| compound | symmetry | method | atomic volume [A^3/atom] | experimental value |
|---|---|---|---|---|
| Ba3ZnON2 | P4/mmm | r²SCAN+rVV10 | 21.8 | - |
| La2TeF4 | R-3m | r2SCAN | 18.1 | - |
| GaTeCl | Pnnm | r2SCAN | 30.0 | volume = 28.80 Å³/atom (diffraction) |
| Li2TiCl6 | C2/m | r²SCAN+rVV10 | 21.1 | - |
| TlSc2InS4 | R-3m | r²SCAN+rVV10 | 22.8 | - |
| ordered K0.5Na0.5HgF3 | Pmc21 | r2SCAN | 16.0 | - |
| LiAl(CO3)2 | R-3 | HSE06 | 8.8 | - |
| BaCu5Se4 | I-4 | r2SCAN | 19.6 | - |